crystal; space group; case; functional; remark; result; observed
Ta2W3C2N3; Amm2; -1.5% biaxial strain in the (010) plane; DFT-PBEsol; -; cell volume per atom 10 Å³/atom; -
Fe4CoMn4; I4/mmm; -; PBEsol+DMFT; -; computed bandgap energy 0.0 eV; -
VMoSiC3; P3m1; -; DFT-PBEsol; -; ΔE_f 0.2 eV per atom; -
CdSnTe2; P4/mmm; -; DFT-r2SCAN; -; K_0 49 GPa; -
LaRuSi2; Cmcm; -; PBEsol+DMFT; -; "maximum long-time d-shell magnetic moment in the paramagnetic phase 0.061 μB; largest instantaneous d-electron local moment 1.430 μB; effective mass enhancement 1.052"; -
vacancy-ordered double perovskite Rb2PtCl6; -; +1% biaxial strain in the (001) plane, other dimensions held; GW (G₀W₀@HSE06); -; computed bandgap energy 4.9 eV; -
YZnAl; Imm2; -; PET-MAD-S 1.6 (machine-learned potential); -; cell volume per atom 20 Å³/atom; -
V5Se4; I4/m; +0.75% biaxial strain in the (001) plane; DFT-r2SCAN; doubtful: the average over energy may be far from the value at the Fermi level itself, and can even change the other way; DOS within ~0.2 eV of E_F 0.690 states/eV per atom; -
FeIr2; P-3m1; spins up-up-down; BEEF-vdW; -; net magnetization 0.2 μB/atom; -
KLiSn4Cl10; I422; at 1.5 GPa; DFT-r2SCAN; -; ΔV/V_0 -7.122 %; -
PbFI; -; sheet, -1% uniaxial strain in its plane, at right angles to a shortest lattice vector; rMS-RPBEl; -; CBM depth below vacuum 3.8 eV; -
ScCu5; F-43m; -; LDA+SOC; -; cell volume per atom 12 Å³/atom; -
Hf2Al; Cmcm; -; DFT-PBEsol; -; computed bandgap energy 0.0 eV; -
TaTi3O8; R-3; -; DFT-r2SCAN; -; "calculated density 6.318 g/cm3; mean nearest-neighbour distance 1.997 Å; lattice parameter along the a axis 6.901 Å; lattice parameter c 8.651 Å; mean bond length between the Ti site and its 6 nearest neighbours 2.012 Å"; -
TaMo7; P4/mmm; -; PET-MAD-S 1.6 (machine-learned potential); -; ΔE_f -0.1 eV per atom; -
LaLuAl2O6; R32; -; SevenNet-l3i5 (machine-learned potential); without LO-TO splitting; highest-frequency Γ mode without LO–TO splitting 725 cm^-1; -
GdCoGe3; I4mm; -; DFT-PBEsol; -; cell volume per atom 17 Å³/atom; -
Ta2Pt; I4/mcm; -; rSCAN; -; DOS within ~0.2 eV of E_F 0.644 states/eV per atom; -
FeRu2Rh; I-4m2; -; v2-sregTM; not the ground state; computed bandgap energy 0.0 eV; -
Zr2Pt2Se5Te3; P3m1; +2.4% biaxial strain in the (0001) plane; rev-vdW-DF2; -; computed bandgap energy 0.0 eV; -
Ru5Rh3; Im-3m; -; HISS; -; computed bandgap energy 0.0 eV; -
HfFePd6; P4/mmm; -1.6% biaxial strain in the (001) plane; PET-OMat-S (machine-learned potential); -; "strain energy 5.702 meV/atom; direction-averaged in-plane stress σ_ip (positive for tension) -3.887 GPa"; -
CsRbNa2SeS; Amm2; -; DFT-HSE06; -; ΔE_f -1.2 eV per atom; -
Rh2Cu2Zn; R-3m; -; PET-OMat-S (machine-learned potential); without LO-TO splitting; highest-frequency Γ mode without LO–TO splitting 234 cm^-1; -
Mo2VSi2; P4/mbm; +2.4% biaxial strain in the (001) plane, other dimensions held; TM; -; DOS within ~0.2 eV of E_F 0.862 states/eV per atom; -
NaCl-type LuBi; -; -1.5% uniaxial strain along [001], other dimensions held; PET-OMAD-S (machine-learned potential); without LO-TO splitting; highest-frequency Γ mode without LO–TO splitting 110 cm^-1; -
VZrS2Se2; P-3m1; -; DFT-HSE06; -; maximum local spin moment 1.378 μB; -
MoO3; P63; -; PBE0; -; computed smallest direct gap 4.575 eV; MoO3 (orthorhombic alpha-MoO3, Pnma): smallest direct gap 3.2 eV (nanostructure, diffuse reflectance spectroscopy)
C22Br14; C2/m; -; ωB97X; -; computed bandgap energy 6.7 eV; -
TiNi4Zn2Ge; P4/mmm; -; DFT-PBEsol; -; K_0 178 GPa; -
Pt6InAl; P4/mmm; -; PET-OMat-S (machine-learned potential); -; ΔE_f -0.5 eV per atom; -
MoCo3Si4; R3; -; GFN1-xTB (tight binding); -; "arithmetic mean of the Voigt and Reuss shear moduli 22.23 GPa; Hill-averaged Young's modulus 63.36 GPa; C11 185.4 GPa; C12 136.9 GPa; C13 115.7 GPa; C33 172.1 GPa"; -